First-principles data

With HSE06, we obtain for NbW3MoC5 [P3m1, No. 156] an average DOS within approximately ±0.4 eV of the Fermi level of 0.226 states/eV per atom. Calculations on the (001) surface of BaHfSe3 [Cmcm] (7.8 Å film) with HSE06 yield a computed direct band gap of 1.985 eV. Calculations on Zr incorporated on the Sn sublattice in ordered Sn0.25Ge0.75O2 [P2/m, No. 10] (1 in 4) with r²SCAN yield a substitutional energy of -4.97 eV. With BEEF-vdW, we obtain for B incorporated on the Al sublattice (9-fold site) in RuAl3 [P42/mnm, No. 136] (1 in 24) a computed electronic gap between occupied and empty levels of 0.000 eV. Calculations on the (100) surface of FePt3 [I4/mmm] (3.9 Å film) with LDA (remark: doubtful: it includes the strain energy of another functional's geometry) yield a γ_surf of 2.70 J/m2. With GGA-PBEsol, we obtain for the (010) surface of Hf3NbCN2 [Imm2, No. 44] (11.3 Å film) a γ_surf of 1.69 J/m2. With LDA, we obtain for the (100) surface of TiCo [Pnma] (13.0 Å film) (remark: doubtful: it includes the strain energy of another functional's geometry) a γ_surf of 2.70 J/m2. With HSE06, we obtain for gallium(II) sulfide (GaS) [R-3m, No. 166] a computed max. energy gap near EF of 2.416 eV and a computed electronic gap between occupied and empty levels of 2.416 eV. Experimentally, GaS (3-layer polytype, R-3m) has a band gap of 2.55 eV (film, room-temperature photoluminescence).